Calculated properties

formula  space group  case  method  remark  result  observed
Zn2PbBi  Pm  -  LAK  doubtful: it includes the strain energy of another functional's geometry  formation enthalpy 0.20 eV atom⁻¹  -
orthorhombic Sn2Cu3Ag3  Amm2  -0.8% biaxial strain parallel to (001)  GGA-PBEsol  doubtful  ΔE vs. the undeformed cell 1.020 meV per atom  -
rhombohedral TaAg2SbO6  R-3  -  GGA-PBE  -  calculated energy band gap 1.58 eV  -
hexagonal CuBaSb  P63/mmc  at 1 GPa  GGA-PBEsol  -  density of electronic states g(E) within roughly 0.2 eV on either side of the Fermi level 0.150 states/eV per atom  -
rhombohedral ZnMgO2  R-3m  -1% biaxial strain parallel to (0001)  rigid-ion Morse (force field)  -  ΔE vs. the undeformed cell 2.150 meV per atom; mean in-plane stress σ_∥ (positive = tensile) -3.816 GPa  -
trigonal ReMoSe3Te  P3m1  at 1.5 GPa  r²SCAN  -  magnetic moment 0.16 μB per atom  -
trigonal CuCoBa2O6  P-3m1  ε_[0001] = -1.5%, uniaxial  CHGNet 0.3.0 (machine-learned potential)  -  ΔE vs. the undeformed cell 1.091 meV per atom; longitudinal stress in uniaxial tension (+) or compression (−) -1.398 GPa  -
tetragonal zirconium titanate  I-4m2  -  SCAN  -  volume per atom 12.9 Å³/atom  -
Mn3TeO6  R-3  +1% uniaxial strain along [11-20]  GGA-PBEsol  -  c-axis lattice parameter 10.65 Å; theoretical density 5.351 g/cc; average nearest-neighbor distance ⟨d_NN⟩ 1.994 Å; shortest O–neighbor distance in the first coordination shell 1.955 Å; distance from O to its farthest first-shell neighbor 2.400 Å; strain averaged over the two transverse directions -0.356 %  unstrained Mn3TeO6 (Mg3TeO6 type, R-3): density = 5.31 g/cm³ (X-ray density); unstrained Mn3TeO6 (rhombohedral, R-3): a = 8.867, c = 10.673 Å (ceramic, hexagonal setting, diffraction)
rhombohedral AlSc3Zn2O8  R-3m  -  GGA-PBEsol  -  theoretical density 4.465 g/cc; average nearest-neighbor distance ⟨d_NN⟩ 1.983 Å; a-axis lattice constant 6.092 Å; c-axis lattice parameter 14.60 Å; average distance from the Sc site to its 6 nearest neighbors 2.085 Å  -
Pd  Fm-3m  -  PET-OMAD-S (machine-learned potential)  -  shear modulus (VRH average) 32.33 GPa; Young's modulus (Voigt–Reuss–Hill average) 92.18 GPa; E − E_hcp -27.82 meV per atom  shear modulus = 50 GPa, Young's modulus = 121 GPa (fcc, 293 K, dynamic)
tetragonal AgMgNa4  I422  -  PET-OMAD-S (machine-learned potential)  -  volume per atom 29.0 Å³/atom  -